## Pb5GeSi2 in Cm, on the lattice of Sn5GeSi2
r²SCAN results
⟨dNN⟩: 2.632 Å
mean bond length between the Pb site and its 4 nearest neighbours: 2.713 Å

## RbLaSn2O6 in P4/mmm, tetragonal, +1.5% biaxial (100) strain at constant perpendicular cell length
GGA-PBEsol results
me*: 0.18 mₑ

## defect chalcopyrite cadmium indium telluride, +0.8% uniaxial deformation along [001]
SevenNet-l3i5 (machine-learned potential) results
cell volume per atom: 37.5 Å3/atom
experimental value: unstrained CdIn2Te4 (I-4): volume = 34.10 Å³/atom (diffraction)

## ordered LuIn0.5Ga0.5O3 in R3, rhombohedral
HSEsol results
theoretical band gap Eg: 4.31 eV

## Sr2HfSiO6 in Fm-3m
r²SCAN results
crystallographic density Dx: 6.847 g cm⁻³
⟨dNN⟩: 2.018 Å
a-axis lattice constant: 7.739 Å
mean bond length between the Si site and its 6 nearest neighbours: 1.806 Å

## Ge7SeTe6 in R3, rhombohedral, -3.6% biaxial (0001) strain at constant perpendicular cell length
r²SCAN results
remark: doubtful
energy difference ΔE with respect to the unstrained lattice: 27.72 meV/atom

## ZrGa2-type TiAl2, +2.25% uniaxial deformation along [001]
MEAM (force field) results
remark: without LO-TO splitting
highest-frequency Γ mode without LO–TO splitting: 367 cm-1

## Na4Br3Cl in Pm-3m
MS2 results
remark: doubtful: it includes the strain energy of another functional's geometry
formation enthalpy: -1.76 eV per atom

## Cs2WBr3I3 in R3m, rhombohedral
GGA-PBEsol results
crystallographic density Dx: 5.385 g cm⁻³
⟨dNN⟩: 2.887 Å
a-axis lattice constant: 7.796 Å
c-axis length: 18.81 Å
mean bond length between the W site and its 6 nearest neighbours: 2.624 Å

## ordered Hg0.8Zn0.2Te in Imm2, orthorhombic
DFT-LDA results
formation enthalpy: -0.18 eV per atom

## Cu2NiPbS4 in I-4, tetragonal
SevenNet-0 (machine-learned potential) results
cell volume per atom: 20.1 Å3/atom

## CsLi2Cl3 in Cmcm
r²SCAN results
formation enthalpy: -2.14 eV per atom

## ordered ZnSn0.5Ge0.5O3 in R3, rhombohedral
GGA-PBE results
remark: doubtful: it includes the strain energy of another functional's geometry
formation enthalpy: -1.38 eV per atom

## CoCu3 in P63/mmc
PET-OMat-S (machine-learned potential) results
G_Hill: 53.90 GPa
Hill-averaged Young's modulus: 144.7 GPa
single-crystal elastic constant C11: 230.1 GPa
single-crystal elastic constant C12: 138.0 GPa
single-crystal elastic constant C13: 94.32 GPa
single-crystal elastic constant C33: 266.4 GPa

## GaBi in P63/mmc
GGA-PBE results
formation enthalpy: 0.10 eV per atom

## tetragonal PbTiO3 in P4mm
SCAN results
remark: doubtful: it relaxed to a cell whose proportions differ from the given one's by over 8%
cell volume per atom: 12.8 Å3/atom
experimental value: volume = 12.66 Å³/atom (90 K, diffraction)

## GaSnN2 in R-3m, at 7.5 GPa
r²SCAN results
N(E) within ~0.2 eV of EF: 0.212 states/eV per atom
Fermi-surface average of vF: 8.699 10⁵ m/s

## SnMgSiGeN4 in Cm
r²SCAN results
cell volume per atom: 12.6 Å3/atom

## Mn3S2Se in I-4m2, tetragonal, FM spin arrangement
LAK results
magnetic moment: 2.50 μ_B/atom

## AgCuCl2 in R3m, rhombohedral, under 3 GPa pressure
GFN1-xTB (tight binding) results
cell volume per atom: 22.4 Å3/atom

## SrB6 (strontium boride) in Pm-3m, cubic
vdW-DF-C09 results
theoretical band gap Eg: 0.00 eV
experimental value: band gap = 1.15 eV (cubic hexaboride, single crystal, ARPES)

## ordered Sn0.5Si0.25Ge0.25O2 in Immm, orthorhombic, -2.25% biaxial strain parallel to (001)
GGA-PBE results
harmonic average of the effective mass of holes over crystal directions: 1.383 mₑ

## VFe2Be in Fm-3m, cubic
TPSS results
cell volume per atom: 10.1 Å3/atom

## Sn4GeSi7 in Cm, monoclinic
r²SCAN results
cell volume per atom: 24.9 Å3/atom